According to PBEsol, Zr3HfO in Pm-3m, No. 221 has a cell volume per atom of 18.1 Å³/atom. According to HSE06, NbScP2 in R-3m, No. 166 (in the unit cell of ScZrP2) has a calculated energy band gap of 0.00 eV. At the r²SCAN+D3(BJ) level, HfAg2Br5Cl in Cm, No. 8 (remark: doubtful) shows an effective mass of electrons of 0.94 m_0. According to LDA, infinite-layer CuSrO2 (+1.2% uniaxial strain parallel to [110]) has a DOS within ~0.2 eV of E_F of 0.184 states/eV per atom and an avg. Fermi velocity v_F of 6.593 10⁵ m/s. According to PBEsol, Zn3HfAg2 in P4/mmm, No. 123 has a cell volume per atom of 15.9 Å³/atom. At the r2SCAN level, Al3Rh in Cmcm, No. 63 shows an electron-phonon interaction constant lambda of 0.228 and an electron mean free path at 300 K of 16.82 nm. According to MACE-MPA-0+D3(BJ) (machine-learned potential), Ca3GeO in Imma has a cell volume per atom of 20.9 Å³/atom. Experimentally, Ca3GeO (Pm-3m) has a volume of 21.14 Å³/atom (diffraction). At the vdW-DF2 level, NaKAsH in P3m1, No. 156 shows a lowest q = 0 optical phonon frequency ν_opt (minus sign if imaginary) of 59.39 cm^-1. At the PET-OMAD-S (machine-learned potential) level, Pt2AgAu5 in I4/mmm (-3% uniaxial strain along [110], other dimensions held) (remark: without LO-TO splitting) shows a highest Γ-point phonon frequency of 193 cm^-1. At the HSE06 level, NbCoNiAl in F-43m (+2% uniaxial strain along [111]) shows a magnetization M of 0.63 μB per atom. According to WC, VFeIrPt in Pmmm (remark: doubtful) has a DOS within ~0.2 eV of E_F of 0.741 states/eV per atom, an avg. Fermi velocity v_F of 3.072 10⁵ m/s, a spin polarisation in the vicinity of the Fermi level of -33.29 % and a maximum site-projected spin moment of 2.188 Bohr magnetons. At the PBEsol level, Mo2Si3C5 in R3m, No. 160 ((0001) biaxial strain, ε = +1%) shows a lowest q = 0 optical phonon frequency ν_opt (minus sign if imaginary) of 72.13 cm^-1. According to r2SCAN, SnCaBa2Se2S2 in P2/m, No. 10 has a ΔE_f of -1.85 eV/atom. At the PBEsol level, Au2AgTeSe3I in Cm, No. 8 (+3% uniaxial strain parallel to [001]) shows a strain energy per atom of 0.448 meV per atom and a uniaxial stress (+ tensile, − compressive) of 0.204 GPa. According to HSE06, Zn4TeSe3 in Cm has a directionally averaged hole effective mass (harmonic mean) of 0.409 m_0, a VRH shear modulus G of 11.04 GPa, a Young's modulus (Voigt–Reuss–Hill average) of 29.91 GPa, a highest Γ-point phonon frequency of the simulation cell of 245.5 cm^-1, a formation energy referenced to the I4/m phases of ZnSe and ZnTe of 12.49 meV per atom and a Poisson's ratio ν_H in the Hill approximation of 0.354. According to PBEsol, La2CP3 in Imm2 (remark: without LO-TO splitting) has a highest Γ-point phonon frequency of 689 cm^-1. At the AM05 level, Cs5AuCl4 in I4/mmm (on the lattice of Cs5AuBr4) shows a calculated minimum vertical band gap of 2.899 eV. According to r²SCAN0+SOC, Cd4S2SeTe in R3m, No. 160 (-0.75% uniaxial strain parallel to [1-100]) has a cell volume per atom of 28.1 Å³/atom. At the PBEsol level, Ti2N2O in I4/mmm (on the lattice of Zr2N2O) shows a calculated energy band gap of 0.71 eV. According to r2SCAN, ordered Mg0.5Cd0.5I in P63/mmc, No. 194 has a mean electronic dielectric constant ε_∞ of 4.483 and a zero-frequency electronic refractive index (directional average) of 2.117. At the HSE06 level, ZrIrAuAl in F-43m shows a calculated energy band gap of 0.00 eV. According to HSE06+D3(BJ), PtNa2I2Br4 in P-1, No. 2 has a bulk elastic modulus of 18 GPa. At the SevenNet-l3i5 (machine-learned potential) level, CuKS in Cmcm, No. 63 (remark: without LO-TO splitting) shows a highest Γ-point phonon frequency of 452 cm^-1. At the r²SCAN+D3(BJ) level, PtSnS2Te2 in P3m1, No. 156 (under biaxial strain of +2% in the (0001) plane, other dimensions fixed) shows a mean nearest-neighbor separation of 2.661 Å, a minimum first-shell coordination distance d_min of Te of 2.673 Å and a largest Te–ligand distance in the first coordination shell of 2.677 Å.